Simulation summary

r²SCAN+rVV10 gives orthorhombic CeRbScSe₅ (space group Cmcm, #63) a calculated E_gap of 0.48 eV. DFT-HSE06 predicts that orthorhombic AgBr₅GeK₂ (space group Cmc2₁, #36) has a calculated E_gap of 2.95 eV. r²SCAN+U+rVV10 predicts that monoclinic Cl₆LiTl₂V (space group C2/m, #12) has a calculated E_gap of 1.49 eV. DFT-r2SCAN predicts that ZrAgAl (space group Cmcm) has a calculated E_gap of 0.00 eV. DFT-HSE06 gives triclinic CH₈N₄O₄S (space group P1̄, #2) a calculated E_gap of 7.01 eV. DFT-r2SCAN gives BiSc6Se2S3 (space group C2/m) a calculated E_gap of 0.00 eV. r²SCAN+rVV10 gives orthorhombic SrS₂ (strontium disulfide) (space group Immm, #71) a calculated E_gap of 0.83 eV. As measured, SrS2 (C2/c) has a band gap of 2.47 eV (nanostructure, diffuse reflectance). DFT-HSE06 predicts that Ra2AmReO6 (space group Fm-3m) has a calculated E_gap of 0.49 eV. DFT-HSE06 predicts that monoclinic Cl₈CsK₂Ru (space group P2/m, #10) has a calculated E_gap of 0.00 eV. DFT-HSE06 gives orthorhombic HgV₂O₆ (mercury(II) metavanadate) (space group Pbca, #61) a calculated E_gap of 3.39 eV. DFT-HSE06 gives orthorhombic IBr (iodine bromide) (space group Cmcm, #63) a calculated E_gap of 2.28 eV. DFT-r2SCAN predicts that triclinic Al₃Ga₂Zn₂ (space group P1̄, #2) has a calculated E_gap of 0.00 eV.